When Ru2Ge3 (ruthenium germanide) (space group P-4c2) is calculated with r2SCAN+D4, the theoretical E_gap is 0.5 eV. As measured, Ru2Ge3 (P-4c2) has a band gap of 0.34 eV (tetragonal (high-temperature), high-temperature phase, from resistivity, resistivity vs temperature).
We ran vdW-DF3-opt2 on AlV4S8 (aluminum vanadium sulfide) (space group F-43m) and found that its lattice parameter a is 9.574 angstrom. Experiment gives it a = 9.656 Å (X-ray powder diffraction).
We ran revPBE+D3 on ISbSe (space group Pnma) and found that its ΔH_f is -0.3 eV per atom. Experimentally, it has a formation enthalpy of -22.3 kcal/mol (vapour pressure measurement).
When cubic O2Th is calculated with HSE, the ΔH_f is -4.0 eV per atom. Measurements on it find a formation enthalpy of -1228 kJ/mol, or -4.2425 eV/atom (298 K).
When orthorhombic Al2O12W3 is calculated with r2SCAN, corrected for spin-orbit coupling, the ΔH_f is -2.6 eV per atom.
We ran AM05 on chlorargyrite (AgCl) and found that its bulk modulus B is 50 GPa. As measured, AgCl (Fm-3m) has a bulk modulus of 44.04 GPa (face centered cubic).
We ran r2SCAN+rVV10 on spinel CuRh2S4 (space group Fd-3m) and found that its crystal cohesive energy is 4.59 eV per atom.
We ran HSE on orthorhombic FeLuO3 (space group Pnma) and found that its theoretical smallest direct gap is 3.70 eV. When it is measured, the optical gap is 2.06 eV (orthorhombic perovskite, powder, UV-visible absorbance).